Within HSE06, SnNbTaO6 in Cm is found to have a calculated density of 6.039 g/cm³, a unit-cell edge length a of 9.953 Å, a lattice parameter b of 3.839 Å, a cell parameter along the c axis of 7.671 Å, a lattice parameter β (conventional cell) of 113.6 deg and a mean Ta–neighbor distance (6 nearest neighbors) of 1.998 Å.

The (001) face of Sn2GaIn6 in C2/m (d_slab = 10.1 Å) was studied in PBEsol, where its surface energy σ equals 0.47 J/m2.

Pt5Fe3 in P2/m was studied in PBEsol, where its mean density of states in a window of roughly ±0.4 eV centred on EF equals 0.873 states/eV per atom and its maximum local spin moment equals 3.098 Bohr magnetons.

The (110) face of Ru3Ca2O8 in C2/m (d_slab = 9.9 Å) was studied in r²SCAN, where its net magnetization equals 0.23 μB/atom.

Within HSE06, the (10-10) face of NbTa2C3 in P-3m1 (d_slab = 10.9 Å) is found to have a work function φ of 4.22 eV.

Within HISS, the (010) face of Ag4SiSe4 in Cm (d_slab = 4.4 Å) is found to have a calculated band gap of 0.24 eV.

Al5Pt4Rh in P4/m was studied in HSE06 (remark: doubtful: it includes the strain energy of another functional's geometry), where its enthalpy of formation equals -1.14 eV atom⁻¹.

Within HSE06+D3(BJ), the point defect Sc(Hf) (next to 3 Se and 3 Te) in TiHf3Se4Te4 in P3m1 (site fraction 1/9) (remark: doubtful: it includes the strain energy of another functional's geometry) is found to have an energy of substitution of -0.50 eV.

Within r²SCAN, the point defect I(Br) (site 2 of 2) in K2RbSbBr6 in R3 (site fraction 1/18) is found to have a calculated largest gap near EF of 3.371 eV and a calculated ε(lowest unoccupied) − ε(highest occupied) of 3.371 eV.

Within r2SCAN+D3(BJ), the point defect Ta(Nb) (site 1 of 2) in Nb2ZrHf2S10 in P3m1 (site fraction 1/6) is found to have an energy of substitution of -0.06 eV.

A neutral Pd vacancy (site 1 of 3) in MnPd5 in Amm2 (36-atom cell, Pd-rich) was studied in r²SCAN (remark: doubtful: it includes the strain energy of another functional's geometry), where its E_form equals 0.84 eV.

Within GAM, the (110) surface of VNiGe in Pnma (9.3 Å film) is found to have a mean density of states in a window of roughly ±0.2 eV centred on EF of 1.020 states/eV per atom.

The (001) face of AgYSe2 in P-421m (d_slab = 12.8 Å) was studied in LDA, where its VBM depth below vacuum equals 5.51 eV.

The (11-20) surface of Cd3Zn2S2Se3 in R3m (8.2 Å film) was studied in HSEsol (remark: doubtful: it includes the strain energy of another functional's geometry), where its surface energy σ equals 0.35 J/m2.

Within LDA, the (11-20) surface of Sc4SnBiN2 in P-6m2 (8.3 Å film) (remark: doubtful: it includes the strain energy of another functional's geometry) is found to have a surface energy σ of 1.55 J/m2.

Within HSE06, the point defect Vac(Al)^{×} in Al2Pd8Hf in Immm (simulation box of 33 atoms) is found to have a mean density of states in a window of roughly ±0.4 eV centred on EF of 0.256 states/eV per atom.

Within r²SCAN, magnesium metavanadate (MgV2O6) in C2/m (remark: doubtful: this method may have relaxed the cell to another structure than the given one) is found to have a unit-cell edge length a of 9.736 Å, a cell parameter along the c axis of 7.010 Å, a calculated density of 3.166 g/cm³ and a lattice parameter β (conventional cell) of 98.17 deg. In the lab, it shows a = 9.28, b = 3.501, c = 6.731 Å (powder, X-ray diffraction, on the paper's own axes).

The (110) face of Zn2AgZr in Fm-3m (d_slab = 9.0 Å) was studied in PET-OMat-S (machine-learned potential), where its surface energy σ equals 1.18 J/m2.

A neutral H interstitial in WMo2Se2Te4 in P-6m2 (36-atom cell, from the pure elements) was studied in r2SCAN+rVV10, where its E_form equals 0.65 eV.

Within LAK, Au substituting for Zn in CuZnRhO4 in Imma (1 in 4) is found to have a mean density of states in a window of roughly ±0.4 eV centred on EF of 0.576 states/eV per atom.

Within r2SCAN+D3(BJ), the (100) surface of K2CdSnS4 in C2 (10.6 Å film) is found to have a surface energy σ of 0.39 J/m2.

InAu5 in P2/m was studied in WC, where its mean density of states in a window of roughly ±0.2 eV centred on EF equals 0.286 states/eV per atom.

Within HSE06, the (110) face of Sn3Ba2O8 in C2/m (d_slab = 11.4 Å) is found to have a calculated band gap of 3.60 eV.

HMnCl3 in P-1 was studied in rVV10 (remark: not the ground state), where its average volume per atom equals 20.7 Å3/atom.

Within r²SCAN, the (101) face of Fe4NbHf5 in P4/mmm (d_slab = 12.2 Å) (remark: doubtful: it includes the strain energy of another functional's geometry) is found to have a surface energy σ of 2.88 J/m2.

The (010) face of LaBa3O4 in C2/m (d_slab = 5.7 Å) was studied in PBEsol, where its work function φ equals 2.29 eV.

The (110) face of Ga4Rh5Fe in P4/mmm (d_slab = 6.3 Å) was studied in r²SCAN, where its net magnetization equals 0.44 μB/atom.

Within HSE06, the (001) surface of SrSeO4 in P21/c (6.9 Å film) is found to have a VBM depth below vacuum of 8.70 eV.

Within HSE06, the (110) face of SnZrO4 in C2/c (d_slab = 9.2 Å) is found to have an electron affinity of 2.65 eV.

The point defect Vac(Mg)^{×} (next to 4 Pd) in Sn5Pd2Mg4 in P2/m (33-site supercell, all Δμ = 0 relative to the elemental phases) was studied in PBEsol, where its E_form equals 1.59 eV.

The point defect Pt(Rh) in Rh2MnS4 in I41/amd (site fraction 1/8) was studied in r2SCAN+rVV10, where its energy of substitution equals 1.06 eV.

The point defect Vac(Ir)^{×} in IrBa in R-3m (simulation box of 28 atoms) was studied in r²SCAN, where its maximum local spin moment equals 0.519 Bohr magnetons.